When V$_{4}$AlC$_{3}$ MAX phase is calculated with PBE, the highest spin magnetic moment among all atomic sites is 0.000 μB.
When GdCo2Ga3 in Cmcm is calculated with PBE+U, the highest spin magnetic moment among all atomic sites is 6.940 μB.
When ordered In$_{0.2}$Ga$_{0.8}$As$_{0.2}$Sb$_{0.8}$ in #160 ((0001)-plane biaxial strain: -2%) is calculated with PBEsol, the out-of-plane strain ε$_{⊥}$ for the (0001) orientation is 1.157 %.
When strontium gallium tantalum nitride (Sr$_{2}$GaTaN$_{4}$) in #99 is calculated with vdW-DF-C09, the theoretical band gap E$_{g}$ is 0.72 eV.
We ran PBEsol on high quartz (SiO$_{2}$) ((10-10)-plane biaxial strain: +3%) and found that its E$_{strained}$ − E$_{unstrained}$ is 15.48 meV atom⁻¹ and its mean biaxial stress (tension positive) is 6.130 GPa.
We ran PET-OMAD-S+D3(BJ) (machine-learned potential) on Li$_{2}$SbBiO$_{6}$ in #146 and found that its frequency of the lowest Γ-point optical mode (negative values denote imaginary frequencies) is 109.8 cm^-1.
We ran RPBE on CuSbS$_{2}$ in #62 and found that its theoretical E$_{g}$^dir is 0.917 eV. Experiment gives it a smallest direct gap of 1.6 eV (300 K, optical absorption).
When NbCo$_{2}$ intermetallic in #227 ((111)-plane biaxial strain: -0.5%) is calculated with PBEsol, the density of states within about 0.2 eV of the Fermi energy is 1.537 states/eV per atom, the E$_{strained}$ − E$_{unstrained}$ is 1.064 meV atom⁻¹ and the mean biaxial stress (tension positive) is -2.573 GPa.
We ran PBEsol on a 2D sheet of WVSe$_{2}$Te$_{2}$ (ε = +6% along the shortest lattice translation, zero transverse strain) and found that its theoretical band gap E$_{g}$ is 0.00 eV.
When Ge$_{2}$Sn$_{9}$C in #156 is calculated with GFN1-xTB (tight binding), the average volume per atom is 28.1 Å^3/atom.
We ran r2SCAN on ordered Mg$_{0.5}$Zn$_{0.5}$O in #166 (uniaxially strained by -1% along [0001]) (remark: without LO-TO splitting) and found that its highest Γ-point phonon frequency is 637 cm^-1.
We ran HSE06 on Cr$_{5}$P$_{4}$I$_{4}$ in #156 and found that its theoretical band gap E$_{g}$ is 0.00 eV.
When SrZrPd$_{2}$Bi$_{2}$ intermetallic in #160 is calculated with LAK, the average volume per atom is 27.3 Å^3/atom.
We ran PET-MAD-S 1.6 (machine-learned potential) on TlGeN$_{2}$ in #194 (at 1.5 GPa) and found that its average volume per atom is 15.9 Å^3/atom.
We ran PBEsol on Zr$_{5}$C$_{2}$N$_{3}$ in #166 and found that its formation energy from the elements is -1.57 eV atom⁻¹.
We ran PET-OMAD-S (machine-learned potential) on SrAu$_{2}$ intermetallic in #191 (ε$_{biax}$ = -1.5% in the (0001) plane, all other strains zero) and found that its frequency of the lowest Γ-point optical mode (negative values denote imaginary frequencies) is 58.15 cm^-1.
We ran PBEsol on RbHf$_{2}$PCl$_{6}$ in #123 and found that its average volume per atom is 24.1 Å^3/atom.
We ran PET-OMat-S (machine-learned potential) on lanthanum cobalt tin oxide (La$_{2}$CoSnO$_{6}$) in #123 and found that its frequency of the lowest Γ-point optical mode (negative values denote imaginary frequencies) is -99.04 cm^-1.
We ran GFN1-xTB (tight binding) on graphite (C) in #194 ((0001)-plane biaxial strain: +1%) and found that its average volume per atom is 8.7 Å^3/atom. Measurements on unstrained C (P63/mmc) find a volume of 8.82 Å³/atom (diffraction).
When Be$_{3}$NF$_{3}$ in #221 is calculated with PET-MAD-S 1.6 (machine-learned potential), the average volume per atom is 6.8 Å^3/atom.
When trigonal Te in P3121 (+0.75% shear strain between [1-100] and [11-20]) is calculated with PBE+D3(BJ), the E$_{strained}$ − E$_{unstrained}$ is 0.118 meV atom⁻¹ and the shear component of the stress tensor is 0.160 GPa.
We ran PET-MAD-S 1.6 (machine-learned potential) on BiGa2N3 in Cm and found that its average volume per atom is 13.7 Å^3/atom.
We ran PBE on magnesium indium nitride (Mg$_{2}$InN) in #63 and found that its density of states within about 0.2 eV of the Fermi energy is 0.156 states/eV per atom.
We ran PBEsol on cerium titanium oxide (Ce$_{2}$TiO$_{6}$) in #164 and found that its bulk modulus K is 202 GPa.
We ran rVV10 on tin cadmium oxide (SnCdO$_{2}$) in #99 and found that its formation energy from the elements is -1.14 eV atom⁻¹.
We ran PBEsol on a 2D slab of VReS₄ and found that its formation energy from the elements is -0.88 eV atom⁻¹.
We ran PBEsol on TiNiZn$_{2}$ intermetallic in #225 and found that its formation energy from the elements is -0.24 eV atom⁻¹.
We ran CHGNet 0.3.0 (machine-learned potential) on lithium iron cobalt phosphide (Li$_{2}$FeCoP$_{2}$) in #115 (ε$_{biax}$ = +1% in the (001) plane, all other strains zero) and found that its E$_{strained}$ − E$_{unstrained}$ is 1.388 meV atom⁻¹ and its mean biaxial stress (tension positive) is 1.926 GPa.
We ran WC on calcium silver germanide (Ca$_{2}$AgGe) in #123 (remark: doubtful: the average over energy may be far from the value at the Fermi level itself, and can even change the other way) and found that its density of states within about 0.4 eV of the Fermi energy is 0.393 states/eV per atom.
We ran r2SCAN on cubic perovskite YAlO$_{3}$ and found that its frequency of the lowest Γ-point optical mode (negative values denote imaginary frequencies) is -64.78 cm^-1.
We ran PBE on a 2D sheet of W$_{2}$MoS$_{3}$Se$_{3}$ (in-plane ε$_{xx}$ = ε$_{yy}$ = +3%) (remark: doubtful) and found that its ionization potential is 5.27 eV.
When Bi2RuTiO6 in R-3 is calculated with PBEsol (remark: doubtful: the gap is so narrow that the bands may be inverted), the hole conductivity effective mass (directional harmonic mean) is 1.560 mₑ.